Computed values

Compound & Symmetry & System & Theory & Remark & Result & measured \\
\hline
In$_6$P$_4$AsSb & No. 156 & - & PET-MAD-S 1.6 (machine-learned potential) & - & volume per atom 27.5 Å3/atom & - \\
TiNi & No. 157 & - & DFT (PBEsol) & - & calculated electronic band gap 0.00 eV & TiNi (austenite, Pm-3m): band gap 0 eV (metallic, no gap) \\
Pd$_3$BaGe & No. 107 & - & SCAN & doubtful: it includes the strain energy of another functional's geometry & formation energy -0.69 eV/atom & - \\
AuAgEu$_2$As$_2$ & No. 187 & - & DFT (PBEsol) & - & a 4.442 Å; length of lattice vector c 7.851 Å; density ρ 9.391 g/cm³; ⟨d$_{NN}$⟩ 2.785 Å; shortest Eu nearest-neighbour distance 3.225 Å; longest Eu–neighbour distance in the first coordination sphere 3.234 Å & - \\
Mg$_6$Se$_5$S & No. 189 & - & DFT (PBEsol) & - & calculated direct gap E$_g$,dir 2.490 eV & - \\
AuSr$_2$AsO$_6$ & No. 12 & biaxially strained by +0.75% in the (010) plane & DFT-LDA & - & calculated electronic band gap 1.50 eV & - \\
Cd$_3$S$_2$Te & No. 8 & biaxially strained by +3% in the (001) plane & PET-OMat-S (machine-learned potential) & - & volume per atom 30.4 Å3/atom & - \\
LaIn$_2$NaP$_2$ & No. 164 & same cell size and shape as NaLi$_2$LaP$_2$ & DFT (PBEsol) & - & density of states N(E) averaged over approximately E$_F$ ± 0.2 eV 0.422 states/eV per atom & - \\
InLi$_2$SrGe & No. 107 & - & WC & - & density of states N(E) averaged over approximately E$_F$ ± 0.2 eV 0.470 states/eV per atom & - \\
TiBaP$_2$ & No. 166 & - & DFT (PBEsol) & - & elastic stiffness constant C$_{13}$ 59.67 GPa; elastic stiffness constant C$_{33}$ 151.5 GPa; elastic stiffness constant C$_{44}$ 60.13 GPa; ν$_{VRH}$ 0.276; longitudinal acoustic velocity (polycrystalline average) 5.245 km s⁻¹; transverse sound velocity v$_t$ of the polycrystalline aggregate 2.915 km s⁻¹ & - \\
HfInNaF$_6$ & No. 149 & - & r2SCAN meta-GGA & - & formation energy -3.38 eV/atom & - \\
Na2SnH5F & I4mm & - & DFT (PBEsol) & - & volume per atom 12.3 Å3/atom & - \\
Ge$_3$SSe$_3$Te$_2$ & No. 156 & biaxially strained by -1.2% in the (0001) plane & rev-vdW-DF2 & - & density of states N(E) averaged over approximately E$_F$ ± 0.2 eV 0.479 states/eV per atom; direction-averaged in-plane stress σ$_{ip}$ (positive for tension) -1.331 GPa & - \\
ZnMgC & No. 93 & - & HSE06 hybrid DFT & - & density ρ 4.582 g/cm³; ⟨d$_{NN}$⟩ 2.285 Å; a 5.281 Å; length of lattice vector c 5.286 Å & - \\
Pd$_2$Si$_3$ & No. 194 & - & r2SCAN meta-GGA & - & calculated electronic band gap 0.00 eV & - \\
TaSc$_2$C$_2$ & No. 15 & biaxially strained by -3% in the (001) plane & r2SCAN meta-GGA & - & a 5.418 Å; b-axis lattice constant 9.480 Å; length of lattice vector c 5.651 Å; density ρ 7.059 g/cm³; ⟨d$_{NN}$⟩ 2.159 Å; shortest C nearest-neighbour distance 2.074 Å & - \\
SnPb$_3$Zn$_2$S$_6$ & No. 156 & - & DFT (PBEsol) & doubtful & length of lattice vector c 19.83 Å & - \\
Co$_5$Cu$_3$ & No. 25 & - & DFT (PBEsol) & - & density of states N(E) averaged over approximately E$_F$ ± 0.2 eV 0.938 states/eV per atom; spin polarization around the Fermi energy -63.40 %; highest spin magnetic moment among all atomic sites 1.606 Bohr magnetons & - \\
InKP$_2$S$_7$ & No. 5 & pressure: 1 GPa & GW (G₀W₀@r2SCAN) & - & calculated direct gap E$_g$,dir 3.740 eV & - \\
BiAg$_2$SrF$_8$ & No. 2 & - & r2SCAN meta-GGA & - & density of states N(E) averaged over approximately E$_F$ ± 0.4 eV 0.496 states/eV per atom & - \\
TaRuPb$_2$O$_6$ & No. 123 & biaxially strained by -1% in the (110) plane & AM05 & - & total magnetic moment per atom 0.07 μ_B/atom & - \\
UAsTe & No. 139 & - & DFT (PBEsol) & - & volume per atom 23.6 Å3/atom & volume 24.74 Å³/atom (diffraction) \\
Bi$_2$InTe$_4$ & No. 55 & - & HSE06 hybrid DFT & - & calculated electronic band gap 0.00 eV & - \\
Ga$_2$CoHf & No. 63 & biaxially strained by +1% in the (100) plane & r2SCAN meta-GGA & - & a 3.953 Å; b-axis lattice constant 9.495 Å; length of lattice vector c 6.415 Å; density ρ 10.40 g/cm³; ⟨d$_{NN}$⟩ 2.485 Å; shortest Co nearest-neighbour distance 2.419 Å & - \\
WTaAs$_2$ & No. 44 & - & MACE-MPA-0 (machine-learned potential) & - & G$_H$ 113.1 GPa; Young's modulus E in the Hill approximation 287.4 GPa; ν$_{VRH}$ 0.271; longitudinal acoustic velocity (polycrystalline average) 5.280 km s⁻¹; transverse sound velocity v$_t$ of the polycrystalline aggregate 2.961 km s⁻¹; elastic-constant Debye temperature T$_D$ 384.9 K & - \\
monoclinic AsFI2 & Cm, #8 & - & mTASK & - & effective mass of electrons 0.60 mₑ & - \\
HfTi$_2$SrO$_6$ & No. 187 & same cell size and shape as SrAl$_2$HfO$_6$ & r2SCAN meta-GGA & - & density of states N(E) averaged over approximately E$_F$ ± 0.2 eV 0.234 states/eV per atom; spin polarization around the Fermi energy 56.95 %; highest spin magnetic moment among all atomic sites 0.839 Bohr magnetons & - \\
Ni$_4$PtFe$_3$ & No. 47 & - & PET-OMat-S (machine-learned potential) & - & volume per atom 11.9 Å3/atom & - \\
Mo3VSe8 & P-6m2 & - & DFT-LDA & - & density of states N(E) averaged over approximately E$_F$ ± 0.4 eV 0.245 states/eV per atom; spin polarization around the Fermi energy -2.62 %; highest spin magnetic moment among all atomic sites 0.396 Bohr magnetons & - \\
GaRhU & No. 189 & - & DFT-LDA & doubtful: it includes the strain energy of another functional's geometry & formation energy -0.42 eV/atom & - \\
TaB$_3$ & No. 166 & - & SCAN & doubtful: it includes the strain energy of another functional's geometry & formation energy -0.45 eV/atom & - \\
LiICl$_2$ & No. 194 & pressure: 1 GPa & DFT (PBEsol) & - & hole conductivity effective mass (directional harmonic mean) 0.789 mₑ; optical transition energy (median) 5.652 eV & - \\